{"compound": "cubic Rb2SiF6", "space_group": "Fm-3m", "system": "-0.5% uniaxial strain along [001]", "method": "r2SCAN meta-GGA", "lowest optical phonon at the zone centre (negative if imaginary) [cm⁻¹]": 83.73, "mean electronic relative permittivity": 1.887, "long-wavelength refractive index (mean over directions)": 1.374, "birefringence (extraordinary less ordinary index)": 0.000, "observed": "unstrained Rb2SiF6 (Fm-3m): refractive index 1.3534 (at 589 nm)"}
{"compound": "AsF5", "space_group": "I4/m, No. 87", "system": "P = 1.5 GPa", "method": "PBE+D3(BJ)", "lowest optical phonon at the zone centre (negative if imaginary) [cm⁻¹]": -95.66, "mean electronic relative permittivity": 2.281, "long-wavelength refractive index (mean over directions)": 1.510, "birefringence (extraordinary less ordinary index)": 0.087}
{"compound": "β-Si3N4", "system": "initially P63/m", "method": "DFT (PBE)", "lowest optical phonon at the zone centre (negative if imaginary) [cm⁻¹]": 176.3, "mean electronic relative permittivity": 4.272, "observed": "electronic permittivity 4"}
{"compound": "Y2Sc3N5", "space_group": "R-3m, No. 166", "method": "DFT (PBEsol)", "lowest optical phonon at the zone centre (negative if imaginary) [cm⁻¹]": 101.7}
{"compound": "B2 RbCl", "system": "+3% isotropic strain within the (111) plane", "method": "DFT (PBE)", "lowest optical phonon at the zone centre (negative if imaginary) [cm⁻¹]": 61.40, "mean electronic relative permittivity": 2.542, "long-wavelength refractive index (mean over directions)": 1.595, "birefringence (extraordinary less ordinary index)": 0.009, "observed": "unstrained RbCl (Fm-3m): refractive index 1.465 (at 10000 nm); unstrained RbCl (rock-salt, Fm-3m): electronic permittivity 2.19 (square of optical refractive index)"}
{"compound": "VTiSi2", "space_group": "Pmmm, No. 47", "method": "MACE-MPA-0 (machine-learned potential)", "lowest optical phonon at the zone centre (negative if imaginary) [cm⁻¹]": 115.3}
{"compound": "Sr2ZrRuO6", "space_group": "C2/m, No. 12", "method": "SevenNet-0 (machine-learned potential)", "lowest optical phonon at the zone centre (negative if imaginary) [cm⁻¹]": 55.59}
{"compound": "CaHgBi", "space_group": "F-43m, No. 216", "method": "PET-MAD-S 1.6 (machine-learned potential)", "lowest optical phonon at the zone centre (negative if imaginary) [cm⁻¹]": 80.44}
{"compound": "GaAl2AsSb2", "space_group": "P3m1, No. 156", "method": "DFT (PBE)", "lowest optical phonon at the zone centre (negative if imaginary) [cm⁻¹]": 44.25}
{"compound": "In2AlNAs2", "space_group": "P3m1, No. 156", "method": "PET-MAD-S 1.6 (machine-learned potential)", "lowest optical phonon at the zone centre (negative if imaginary) [cm⁻¹]": 41.99}
{"compound": "vacancy-ordered double perovskite Cs2TiCl6", "system": "P = 4.5 GPa", "method": "PET-OMat-S+D3(BJ) (machine-learned potential)", "lowest optical phonon at the zone centre (negative if imaginary) [cm⁻¹]": 68.31}
{"compound": "Ni2ZnC", "space_group": "Fm-3m", "method": "DFT (PBEsol)", "lowest optical phonon at the zone centre (negative if imaginary) [cm⁻¹]": -259.5}
{"compound": "GaAlNAs", "space_group": "P3m1, No. 156", "method": "PET-MAD-S 1.6 (machine-learned potential)", "lowest optical phonon at the zone centre (negative if imaginary) [cm⁻¹]": 128.4}
{"compound": "TaSbSe5", "space_group": "Pm, No. 6", "method": "DFT (PBEsol)", "remark": "doubtful: it relaxed to a cell whose proportions differ from the given one's by over 8%", "lowest optical phonon at the zone centre (negative if imaginary) [cm⁻¹]": -40.17}
{"compound": "As", "system": "nanosheet", "method": "r2SCAN meta-GGA", "lowest optical phonon at the zone centre (negative if imaginary) [cm⁻¹]": 246.8}
{"compound": "MnFe7", "space_group": "P2/m, No. 10", "method": "PET-OMat-S (machine-learned potential)", "lowest optical phonon at the zone centre (negative if imaginary) [cm⁻¹]": 106.0}